Calculated properties

Crystal; Space group; System; experiment; Functional; Remark; Result
Sc2HfRu3(101); P4/mmm, No. 123; film thickness 12.1 Å; -; r²SCAN; -; "mean distance to the nearest neighbour 2.683 Å; distance between the film's outermost nuclei 10.81 Å; shortest distance between two atoms 2.579 Å"
NiVO4(110); C2/c, No. 15; film thickness 4.5 Å; -; PBEsol+SOC; doubtful: it includes the strain energy of another functional's geometry; surface energy 0.31 J/m²
Sr2Cu2ZnO2Se2(100); I4/mmm, No. 139; film thickness 8.1 Å; bulk Sr2Cu2ZnO2Se2 (I4/mmm): band gap 2.16 eV (powder, diffuse reflectance); r²SCAN; -; computed band gap 0.69 eV
ordered ReS0.5SeTe0.5; P-1, No. 2; 2D sheet, thickness 1 layer; -; LAK; -; electron affinity 3.81 eV
La2Pd5P2; P4/mmm, No. 123; -; -; r²SCAN; -; density of states within about 0.4 eV of the Fermi level 0.284 states/eV per atom
GaB2P3; Cm; As substituting for P (site 2 of 6), 1 in 12; -; GGA-PBEsol; -; computed gap between filled and empty levels 0.152 eV
MgZrAuAg; F-43m, No. 216; neutral Zr antisite on the Mg site (ZrMg), supercell of 32 atoms; -; r²SCAN; -; density of states within about 0.4 eV of the Fermi level 0.554 states/eV per atom
ZrIn3(100); I4/mmm, No. 139; film thickness 4.2 Å; -; GGA-PBEsol; -; density of states within about 0.2 eV of the Fermi level 0.959 states/eV per atom